DFT results

With PET-OMat-S (machine-learned potential), we obtain for orthorhombic CeFeGa<sub>2</sub> (space group Cmcm, No. 63) a frequency of the lowest Γ-point optical mode (negative values denote imaginary frequencies) of 65.07 cm⁻¹.
With WC, we obtain for tetragonal MgAg<sub>2</sub>SnS<sub>4</sub> (space group I-42m, No. 121) a mean atomic volume of 24 Å3/atom.
With SevenNet-0 (machine-learned potential), we obtain for tetragonal NiCo<sub>2</sub>Ga<sub>3</sub> (space group P4/mmm, No. 123) (remark: doubtful: it relaxed to a cell whose proportions differ from the given one's by over 8%) a c<sub>44</sub> of 75.85 GPa, an isotropic Poisson ratio (VRH) of 0.377, a longitudinal sound velocity v<sub>l</sub> (polycrystalline) of 5.103 km s⁻¹, an isotropic aggregate V<sub>S</sub> of 2.265 km s⁻¹ and a Debye temperature (elastic) of 331.7 K.
Calculations on tetragonal RbCo<sub>2</sub>Se<sub>2</sub> (space group I4/mmm, No. 139) (same cell size and shape as CsCo<sub>2</sub>Se<sub>2</sub>) with PBEsol yield a density of states within about 0.2 eV of the Fermi energy of 0.832 states/eV per atom, a spin polarization P close to the Fermi level of 37.92 %, a largest single-site spin moment (m<sub>max</sub>) of 0.848 μB, an E<sub>MAE</sub> (easy axis > 0) of -0.250 meV per atom, a magnetocrystalline anisotropy constant K (K > 0 for an easy axis) of -1.913 MJ/m³ and an orbital moment m<sub>orb</sub> of the most strongly magnetic element of 0.018 μB. As measured, unstrained RbCo2Se2 (I4/mmm) has an ordered moment of 0.59 μB (single crystal, for Co, SQUID-VSM magnetisation).
With r2SCAN, we obtain for pyrite-type SiN<sub>2</sub> (+2.4% (001) biaxial strain, out-of-plane dimension fixed) an elastic strain energy of 21.39 meV per atom and an average in-plane normal stress (+ tensile, − compressive) of 19.00 GPa.
Calculations on Ruddlesden–Popper Sr<sub>4</sub>Ti<sub>3</sub>O<sub>10</sub> with PBEsol yield a theoretical E<sub>g</sub> of 1.8 eV. In experiments on Sr4Ti3O10 (I4/mmm), the band gap is 3.39 eV (film, 49.3 nm, in the basal plane, ellipsometry and reflectivity).
Calculations on hexagonal Y<sub>3</sub>FeInS<sub>7</sub> (space group P6<sub>3</sub>, No. 173) with r2SCAN yield a bulk modulus B<sub>0</sub> of 68 GPa.
With PBEsol, we obtain for Ti2Co3Mg2 (space group R3m) a mean atomic volume of 14 Å3/atom.